{"compound": "shandite-type Ni3In2S2", "method": "DFT-r2SCAN", "plasma energy [eV]": 3.2, "root mean square Fermi speed [×10⁶ m/s]": 0.40, "states of both spins at Fermi level [per eV per atom]": 0.40, "electron phonon coupling lambda": 0.25, "transport electron phonon coupling": 0.25, "phonon energy below which half of the transport coupling lies [meV]": 16}
{"compound": "MnGeSe3", "space_group": "R-3", "system": "300 K", "method": "r²SCAN+rVV10", "cubic forces at classical thermal displacements percent of harmonic": 20, "four phonon percent of heat carrying phonons scattering": 7, "tunnelling percent of conductivity": 4}
{"compound": "SrNiSn3", "space_group": "I4mm", "method": "DFT-r2SCAN", "highest mode slope [cm-1/GPa]": 7.1, "highest mode Gruneisen parameter": 2.13, "least Gruneisen parameter of modes from 50 cm-1": 1.2, "bulk modulus [GPa]": 65}
{"compound": "Ca4GeS5", "space_group": "I4", "system": "n-type carriers", "method": "HSE06+SOC", "highest power factor over relaxation time (300 K) [×10¹⁰ W/(m K² s)]": 11, "highest power factor over relaxation time (600 K) [×10¹⁰ W/(m K² s)]": 45, "highest power factor over relaxation time (900 K) [×10¹⁰ W/(m K² s)]": 79}
{"compound": "ZrTeSeS", "space_group": "P21/m", "system": "600 K", "method": "r²SCAN+rVV10", "median speed (heat carriers along the worst direction) [km/s]": 1.5, "median lifetime (heat carriers along the worst direction) [ps]": 37}
{"compound": "Sr2Sb2O2Se3", "space_group": "C2/m", "system": "electrons", "method": "HSE06+SOC", "Seebeck coefficient at 900 K (doping 1e+18 per cm³) [μV/K]": -643, "Seebeck coefficient at 900 K (doping 1e+19 per cm³) [μV/K]": -453, "Seebeck coefficient at 900 K (doping 1e+20 per cm³) [μV/K]": -262, "Seebeck coefficient at 900 K (doping 1e+21 per cm³) [μV/K]": -103}
{"compound": "GeSi3O8", "space_group": "P3221", "system": "600 K", "method": "DFT-r2SCAN", "median free path (heat carriers) [nm]": 21, "median speed (heat carriers) [km/s]": 3.7, "median lifetime (heat carriers) [ps]": 5.7}
{"compound": "BaMgSbF", "space_group": "P4/nmm", "method": "r²SCAN+rVV10", "remark": "without LO-TO splitting", "highest zone-center phonon [cm-1]": 292}
{"compound": "delta-YPS", "space_group": "Pnma", "system": "n-type carriers", "method": "HSE06+SOC", "Seebeck coefficient at 300 K (doping 1e+18 per cm³) [μV/K]": -396, "Seebeck coefficient at 300 K (doping 1e+19 per cm³) [μV/K]": -206, "Seebeck coefficient at 300 K (doping 1e+20 per cm³) [μV/K]": -66}
{"compound": "Bi3FeO7", "space_group": "P21", "method": "DFT-HSE06", "electronic permittivity": 6.33, "refractive index": 2.52, "birefringence": 0.058, "reflectance below the gap": 0.186, "electronic polarisability [Å³ per formula unit]": 23.4}
{"compound": "Cs3(NH3)4F3", "space_group": "I-43d", "method": "DFT-r2SCAN", "rms displacement along one axis at 298 K (Cs) [Å]": 0.160, "rms displacement along one axis at 298 K (N) [Å]": 0.171, "rms displacement along one axis at 298 K (H) [Å]": 0.205, "rms displacement along one axis at 298 K (F) [Å]": 0.171}
{"compound": "Al(OH)2Br·2H2O", "space_group": "C2/c", "method": "r²SCAN+rVV10", "volume [Å³/atom]": 10.7, "experiment": "volume 10.96 Å³/atom (296 K, diffraction)"}
{"compound": "Ca3Rh2Ge3O12 garnet", "method": "DFT-r2SCAN", "volume [Å³/atom]": 11.8}
{"compound": "strontium nitride fluoride", "space_group": "Fd-3m", "system": "holes", "method": "HSE06+SOC", "remark": "The holes are so heavy that they may hop rather than move in bands, which the calculation assumes", "highest power factor over relaxation time (300 K) [×10¹⁰ W/(m K² s)]": 9.7, "highest power factor over relaxation time (600 K) [×10¹⁰ W/(m K² s)]": 13, "highest power factor over relaxation time (900 K) [×10¹⁰ W/(m K² s)]": 15}
{"compound": "barium metatantalate", "space_group": "C2/m", "method": "DFT-r2SCAN", "rms displacement at 298 K (Ba, a) [Å]": 0.162, "rms displacement at 298 K (Ba, b) [Å]": 0.084, "rms displacement at 298 K (Ba, c) [Å]": 0.102, "rms displacement at 298 K (Ta, a) [Å]": 0.072, "rms displacement at 298 K (Ta, b) [Å]": 0.061, "rms displacement at 298 K (Ta, c) [Å]": 0.076}
{"compound": "KSn2Cl5", "space_group": "I4/mcm", "method": "r²SCAN+rVV10", "isochoric specific heat at 298 K [J/(g K)]": 0.425}